(NH4)2HAsO4 (P21/c): theory against experiment

Volume: calculated: r2SCAN+rVV10 8.73 Å³/atom | measured: 9.01 Å³/atom (293 K, diffraction)
Formation energy: calculated: r2SCAN+rVV10 -0.849 eV/atom | measured: -1181.6 kJ/mol, or -0.7654 eV/atom (formation enthalpy, single crystal, 298.15 K); -280.24 kcal/mol, or -0.75952 eV/atom (formation enthalpy, 298 K)
Density: calculated: r2SCAN+rVV10 2.09 g/cm³ | measured: 1.989 g/cm³ (monoclinic, single crystal); 1.99 g/cm³ (298 K)